Calculated properties

BaZnTiSe4 [P4/nbm] was studied in r²SCAN+rVV10, where its heat of formation equals -1.46 eV atom⁻¹.
Within r²SCAN, the terbium palladium phosphide TbPd₂P₂ [I4/mmm, No. 139] is found to have a heat of formation of -1.03 eV atom⁻¹.
Ca2Hf5Be12 [R-3m] (no spin) was studied in r²SCAN, where its heat of formation equals -0.12 eV atom⁻¹.
Within r²SCAN, the barium iridium phosphide BaIrP [P4/nmm, No. 129] is found to have a heat of formation of -0.93 eV atom⁻¹.
the Y-Ni-In compound Y₃Ni₂In [Amm2, No. 38] was studied in r²SCAN, where its heat of formation equals -0.45 eV atom⁻¹.
the Sc-Ag compound Sc₂Ag [Pnma, No. 62] was studied in r²SCAN, where its heat of formation equals -0.19 eV atom⁻¹.
Within r²SCAN+rVV10, SI2O6 [C2/c] is found to have a heat of formation of -0.72 eV atom⁻¹.
ZnIrF6 [R-3] was studied in r²SCAN, where its heat of formation equals -2.01 eV atom⁻¹.
the thallium samarium indium selenide Tl₈Sm₇InSe₁₆ [C2/m, No. 12] (without spin polarization) was studied in r²SCAN+rVV10, where its heat of formation equals -1.46 eV atom⁻¹.
Within r²SCAN, the scandium indium sulfide ScInS₂ [R3̄m, No. 166] is found to have a heat of formation of -1.50 eV atom⁻¹.
LuOCl [R3̄m, No. 166] was studied in r²SCAN+rVV10, where its heat of formation equals -3.46 eV atom⁻¹. In the lab, it shows a formation enthalpy of -981 kJ/mol (powder, 298 K, oxide melt drop solution calorimetry).
YPI [C2/m, No. 12] was studied in r²SCAN+rVV10, where its heat of formation equals -1.39 eV atom⁻¹.
Within r²SCAN, the lutetium iridium germanide LuIrGe₂ [Immm, No. 71] is found to have a heat of formation of -0.80 eV atom⁻¹.
Within GGA-PBE, the cesium nickel sulfide CsNi₄S₄ [Cmmm, No. 65] is found to have a heat of formation of -0.52 eV atom⁻¹.
Within r²SCAN, Sc2Ir2B8H [Pm] (no spin) is found to have a heat of formation of -0.46 eV atom⁻¹.
Within r²SCAN+rVV10, the radium beryllium oxide RaBe₂O₃ [R3, No. 146] is found to have a heat of formation of -2.87 eV atom⁻¹.